Calculated properties

Task: estimate the r2SCAN result for MgSc2SnO6 (space group P-6m2, #187).
Answer: formation energy -2.92 eV/atom

Q: What does r2SCAN+D3(BJ) give for Bi2Se (space group P-3m1, #164) (shear strain of +0.75% between the [11-20] and [1-100] directions) (remark: doubtful: the k-mesh, or the interpolation on it, may be too coarse)?
A: The mean distance to the nearest neighbour is 2.969 Å, the shortest distance from Se to its first shell of neighbours is 2.895 Å and the longest distance from Se to its first shell of neighbours is 3.092 Å.

Q: What does PET-MAD-S 1.6 (machine-learned potential) give for NbS (space group P-6m2, #187) (ε_biax = +2% in the (10-10) plane)?
A: The energy relative to the unstrained cell is 10.87 meV/atom and the mean in-plane stress, positive in tension is 5.301 GPa.

Task: estimate the r2SCAN result for Hg4P2BrCl (space group I-4, #82).
Answer: electron effective mass 0.13 m_e

Q: What does PBEsol give for SmCsSe2 (space group R-3m, #166)?
A: The formation energy is -1.59 eV/atom.

Q: What does PBEsol give for tetragonal SrHfO3 (space group I4/mcm)?
A: The computed smallest direct gap is 4.144 eV.
Measurements on SrHfO3 (Pnma) find a band gap of 6.1 eV (film, spectroscopic ellipsometry).

Q: What does TM give for RuRhCo (space group P3m1, #156) (remark: doubtful: it includes the strain energy of another functional's geometry)?
A: The formation energy is 0.07 eV/atom.

Q: What does MACE-MPA-0 (machine-learned potential) give for SrGaB2O6 (space group R-3, #148)?
A: The shear modulus (Hill average) is 35.12 GPa, the Young's modulus (Hill average) is 94.67 GPa, the elastic constant C11 is 186.4 GPa, the elastic constant C12 is 83.94 GPa, the elastic constant C13 is 72.12 GPa and the elastic constant C33 is 126.1 GPa.

Task: estimate the HSE06 result for Pb2SnTi3O9 (space group P4/mmm) (at 4 GPa).
Answer: computed smallest direct gap 2.320 eV

Task: estimate the r2SCAN-L result for Fe2Si (space group P4/mmm, #123) (FM).
Answer: density of states within about 0.4 eV of the Fermi level 0.698 states/eV per atom, spin polarisation near the Fermi level 14.43 % and largest spin moment on one atom 2.651 μB

Q: What does PET-OMat-S (machine-learned potential) give for HfPt6Ge6 (space group P6/mmm, #191)?
A: The lowest optical phonon at the zone centre (negative if imaginary) is -78.52 cm⁻¹.

Q: What does r2SCAN give for NiCo6Ge (space group P-6m2) (remark: without LO-TO splitting)?
A: The highest zone-center phonon is 294 cm-1.